Simulation summary

Calculations on NaLiCrO4 (sodium lithium chromium oxide) (space group I212121) with r²SCAN yield a volume of 12.5 A^3/atom. With PBE, we obtain for Lu2In2Hf3O12 (space group P1) a volume of 12.7 A^3/atom. Calculations on epsilon-tricopper antimonide (space group Pmmn) with r²SCAN yield a volume of 14.6 A^3/atom. With PBE, we obtain for perovskite cerium scandate a volume of 13.3 A^3/atom. Measurements on NaOH (P21/m) find a volume of 10.98 Å³/atom (diffraction). Calculations on NaOH (sodium hydroxide) (space group Imm2) with r2SCAN+D3 yield a volume of 9.5 A^3/atom. With r²SCAN, we obtain for Cs2HgF4 (space group I4/mmm) a volume of 22.4 A^3/atom. With r2SCAN+D4, we obtain for Ga2SiBr6 (space group P-1) a volume of 34.5 A^3/atom. With PBE, we obtain for Cr5MnB4 (chromium manganese boride) (space group P4/m) (NM calculation) a volume of 8.8 A^3/atom. Experimentally, (S8)3(AsI3) (R3m) has a volume of 27.84 Å³/atom (diffraction). With r2SCAN+D4, we obtain for (S8)3(AsI3) (space group R3m) a volume of 27.8 A^3/atom. Experimentally, MnNiSb (F-43m) has a volume of 17.16 Å³/atom (diffraction). Calculations on half-Heusler MnNiSb (space group F-43m) with PBE yield a volume of 17.2 A^3/atom. Calculations on K2FeAuBr6 (potassium iron gold bromide) (space group P-1) with r2SCAN+rVV10 yield a volume of 28.9 A^3/atom. Measurements on K3Au3Sb2 (R-3m) find a volume of 29.83 Å³/atom (diffraction). Calculations on K3Au3Sb2 (space group R-3m) with PBE yield a volume of 31.8 A^3/atom. In the lab, Cs2ThCl6 (P-3m1) shows a volume of 33.68 Å³/atom (diffraction). Calculations on Cs2ThCl6 (space group Fm-3m) with r2SCAN0 yield a volume of 35.3 A^3/atom. With HSE06, we obtain for MgZn(CN2)2 (space group R-3m) a volume of 10.8 A^3/atom. Calculations on TbPd3Au4 (space group P-42m) with r²SCAN yield a volume of 17.4 A^3/atom. Calculations on intermetallic Lu2Pt2Sn (space group P42/mnm) (NM calculation) with r²SCAN yield a volume of 20.8 A^3/atom. As measured, Ba3SrNb2O9 (P63/mmc) has a volume of 16.33 Å³/atom (diffraction). Calculations on Ba3SrNb2O9 (barium strontium niobium oxide) (space group P321) with r²SCAN yield a volume of 15.6 A^3/atom. Calculations on CsKAg3Te4 (space group I4/mmm) (no spin) with r2SCAN+rVV10 yield a volume of 31.4 A^3/atom. In the lab, LiH (Fm-3m) shows a volume of 8.45 Å³/atom (diffraction). Calculations on LiH (space group P63/mmc) with PBE yield a volume of 9.3 A^3/atom. Experiment gives LiMnVO4 (Cmcm) a volume of 11.45 Å³/atom (297 K, diffraction). With r2SCAN+U, we obtain for LiMnVO4 (space group I212121) a volume of 12.4 A^3/atom. In the lab, MnF2 (P42/mnm) shows a volume of 13.11 Å³/atom (diffraction). With r2SCAN+U, we obtain for MnF2 (manganese(II) fluoride) (space group P-31m) a volume of 12.9 A^3/atom. With r2SCAN+rVV10, we obtain for Li3ZnInSi2 (space group I212121) a volume of 16.4 A^3/atom. Calculations on NaCu3O2 (sodium copper oxide) (space group Ibam) with PBE yield a volume of 13.3 A^3/atom. With r2SCAN+rVV10, we obtain for ScPdAs (scandium palladium arsenide) (space group F-43m) a volume of 18.7 A^3/atom.